First-principles data

crystal  space group  system  functional  remark  result  expt.
polar orthorhombic (Pca21) ZrO2 with Er on 18.8% of the cation sites and compensating vacancies on 4.69% of the O sites  -  stress-free, one quasi-random Zr26Er6O61 cell  PBEsol  not checked against measurements; the polar phase is strongly distorted; a more distorted form of the stress-free polar phase is lower  unit-cell parameter a 5.223 Å; unit-cell parameter b 5.111 Å; cell length c 5.147 Å  -
zirconium-doped, cation-deficient GaN, hexagonal BN-like polymorph with planarity enforced, 18.8% dopant and 6.25% compensating vacancies on cation sites  -  stress-free, one quasi-random Ga36Zr9N48 cell  PBEsol  not checked against measurements  unit-cell parameter a 3.380 Å; cell length c 4.727 Å  -
LaPdHg  P-62m, #189  -  r2SCAN  -  a-axis lattice constant 7.828 Å; cell length c 4.035 Å  -
wurtzite Al0.67Sc0.33N with Be on 8.33% of the cation sites and O on 8.33% of the anion sites  -  stress-free, one quasi-random Al28Sc16Be4N44O4 cell  HSE06  not checked against measurements  unit-cell parameter a 3.258 Å; cell length c 4.949 Å  -
wz-AlN:Mg,V with 16.7% Mg and 8.33% V as percentages of all cation sites  -  stress-free, one quasi-random Al36Mg8V4N48 cell  r2SCAN  not checked against measurements  unit-cell parameter a 3.158 Å; cell length c 5.014 Å  -
GaN in the flat-layer P6_3/mmc-type hexagonal structure (planarity imposed), 8.33% of cation sites occupied by Y  -  clamped to the wurtzite phase's (0001) plane at +1% biaxial strain, one quasi-random Ga44Y4N48 cell  r²SCAN+rVV10  not checked against measurements  unit-cell parameter a 3.264 Å; cell length c 4.986 Å  -
perovskite-structured SrTiO3  -  (111) film clamped to the lattice of SrNbO3, space group Cc, pseudocubic axes a ≤ b ≤ c  r²SCAN+rVV10  not checked against measurements  cell parameter a 3.959 Å; b lattice parameter 3.963 Å; unit-cell dimension c 3.963 Å; V_f.u. 62.11 Å3; average M–X–M angle between connected octahedra 170.4 °; maximum absolute deviation of the lattice angles α, β, γ from 90° 1.7 °  -
rutile-type TiO2–ZrO2 superlattice with (001) interfaces  -  7 and 1 cation planes in turn, stress-free, space group Pmna, the ideal rutile cell's axes a ≤ b  r²SCAN+rVV10  not checked against measurements  cell parameter a 4.624 Å; b lattice parameter 4.624 Å; unit-cell dimension c 2.994 Å; V_f.u. 32.00 Å3; maximum absolute deviation of the lattice angles α, β, γ from 90° 0.6 °  -
zinc blende GaN with Sb on 4.17% of the cation sites  -  stress-free, one quasi-random Ga46Sb2N48 cell  r²SCAN+rVV10  not checked against measurements  unit-cell parameter a 4.519 Å  -
polar orthorhombic (Pca21) HfO2 with Al on 3.12% of the cation sites, Sc on 3.12% of the cation sites and compensating vacancies on 1.56% of the O sites  -  stress-free, one quasi-random Hf30AlScO63 cell  LDA  not checked against measurements  unit-cell parameter a 5.176 Å; unit-cell parameter b 4.972 Å; cell length c 4.987 Å  -
LiLuSn  P63mc, #186  -  r2SCAN  -  a-axis lattice constant 9.231 Å; cell length c 7.096 Å  -
titanium-doped, cation-deficient Al0.75Sc0.25N, hexagonal BN-like polymorph with planarity enforced, 18.8% dopant and 6.25% compensating vacancies on cation sites  -  stress-free, one quasi-random Al24Sc12Ti9N48 cell  r²SCAN+rVV10  not checked against measurements  unit-cell parameter a 3.431 Å; cell length c 4.289 Å  -
(010) 180° domain wall in orthorhombic Pca21 Hf0.625Zr0.375O2  -  with the tetragonal pattern kept and the polar layers in register, one random arrangement of 216 sites  r²SCAN+rVV10  -  single-domain lattice parameter a 5.246 Å; lattice constant b (of a single domain) 5.034 Å; lattice parameter c of a single domain 5.058 Å  -
Cu3P  P-3m1, #164  -  r2SCAN  the lattice has imaginary phonons at 295 K in one or more functionals  a-axis lattice constant 3.999 Å; cell length c 7.256 Å  a = 4.092, c = 7.186 Å (diffraction)
flat-layered hexagonal phase of GaN, with out-of-plane buckling not allowed  -  clamped to the wurtzite phase's (0001) plane at 0% biaxial strain  LDA  not checked against measurements  unit-cell parameter a 3.153 Å; cell length c 5.009 Å  -
wurtzite ZnO with Mg on 50% of the cation sites  -  stress-free, one quasi-random Zn24Mg24O48 cell  PBEsol  not checked against measurements  unit-cell parameter a 3.255 Å; cell length c 5.155 Å  -
wurtzite GaN with 16.7% Sc on the cation sublattice  -  (0001) film at +3% biaxial strain, one quasi-random Ga40Sc8N48 cell  r2SCAN  not checked against measurements  unit-cell parameter a 3.339 Å; cell length c 5.092 Å  -
Al0.67Sc0.33N in the flat-layer P6_3/mmc-type hexagonal structure (planarity imposed), 8.33% of cation sites occupied by La  -  clamped to the wurtzite phase's (0001) plane at +3% biaxial strain, one quasi-random Al28Sc16La4N48 cell  r2SCAN  not checked against measurements  unit-cell parameter a 3.434 Å; cell length c 4.554 Å  -
(Li, In) co-doped layered hexagonal ZnO with 8.33% Li and 8.33% In on the cation sites, layers held flat  -  stress-free, one quasi-random Zn40Li4In4O48 cell  LDA  not checked against measurements  unit-cell parameter a 3.394 Å; cell length c 4.442 Å  -
ZrO2 (polar orthorhombic, No. 29) doped with La on 3.12% of cation sites and F on 1.56% of anion sites  -  stress-free, one quasi-random Zr31LaO63F cell  HSE06  not checked against measurements  unit-cell parameter a 5.287 Å; unit-cell parameter b 5.078 Å; cell length c 5.107 Å  -
random fcc Cu0.917Ti0.083 solid solution  -  -  r2SCAN  this method probably overstates the magnetism  a-axis lattice parameter 3.621 Å; mean Cu-Cu bond length 2.554 Å; mean nearest-neighbour Cu-Ti distance 2.594 Å; mean Ti-Ti bond length 2.742 Å  -
AlN in the flat-layer P6_3/mmc-type hexagonal structure (planarity imposed), 8.33% of cation sites occupied by Sc  -  clamped to the wurtzite phase's (0001) plane at -3% biaxial strain, one quasi-random Al44Sc4N48 cell  r²SCAN+rVV10  not checked against measurements  unit-cell parameter a 3.047 Å; cell length c 4.599 Å  -
wurtzite GaN with 25% La on the cation sublattice  -  stress-free, one quasi-random Ga36La12N48 cell  LDA  not checked against measurements  unit-cell parameter a 3.345 Å; cell length c 5.355 Å  -
barium-doped Hf0.5Zr0.5O2 in the polar Pca2_1 phase, Ba on 3.12% of cation sites with compensating V_O on 1.56% of O sites  -  (111) film at +1% biaxial strain, one quasi-random Zr16Hf15BaO63 cell  LDA  not checked against measurements  unit-cell parameter a 5.238 Å; unit-cell parameter b 5.022 Å; cell length c 5.053 Å  -
polar orthorhombic (Pca21) Hf0.5Zr0.5O2  -  (111) film at -3% biaxial strain, one quasi-random Hf16Zr16O64 cell  LDA  not checked against measurements  unit-cell parameter a 5.127 Å; unit-cell parameter b 4.948 Å; cell length c 4.967 Å  -
polar orthorhombic (Pca21) HfO2 with Sc on 6.25% of the cation sites and compensating vacancies on 1.56% of the O sites  -  (001) film at -1% biaxial strain, one quasi-random Hf30Sc2O63 cell  PBEsol  not checked against measurements  unit-cell parameter a 5.169 Å; unit-cell parameter b 4.967 Å; cell length c 5.087 Å  -
wz-Al0.75Sc0.25N:Zn,Hf with 4.17% Zn and 4.17% Hf as percentages of all cation sites  -  stress-free, one quasi-random Al32Sc12Hf2Zn2N48 cell  PBEsol  not checked against measurements  unit-cell parameter a 3.254 Å; cell length c 5.000 Å  -
(Mg, Ta) co-doped layered hexagonal AlN with 16.7% Mg and 8.33% Ta on the cation sites, layers held flat  -  clamped to the wurtzite phase's (0001) plane at 0% biaxial strain, one quasi-random Al36Mg8Ta4N48 cell  r²SCAN+rVV10  not checked against measurements  unit-cell parameter a 3.180 Å; cell length c 4.429 Å  -
Pca2₁ ZrO2 with Ge on 12.5% of cation sites, the dopants filling neighbouring cation planes one after another along a  -  stress-free, Zr28Ge4O64 cell  r2SCAN  not checked against measurements  unit-cell parameter a 5.260 Å; unit-cell parameter b 5.044 Å; cell length c 5.092 Å  -
YGa2  P6/mmm, #191  -  r2SCAN  the lattice has imaginary phonons at 295 K in one or more functionals  a-axis lattice constant 4.176 Å; cell length c 4.136 Å  a = 4.211, c = 4.112 Å (diffraction)
perovskite SrTiO3 with 1 Zr for Ti in 8 formula units  -  stress-free, space group R3, pseudocubic axes a ≤ b ≤ c  r²SCAN+rVV10  not checked against measurements  cell parameter a 3.929 Å; b lattice parameter 3.929 Å; unit-cell dimension c 3.929 Å; V_f.u. 60.64 Å3; average M–X–M angle between connected octahedra 167.8 °; maximum absolute deviation of the lattice angles α, β, γ from 90° 0.1 °  -
rock-salt ZnO doped with 4.17 at.% Sr (cation basis)  -  stress-free, one quasi-random Zn46Sr2O48 cell  LDA  not checked against measurements  unit-cell parameter a 4.253 Å  -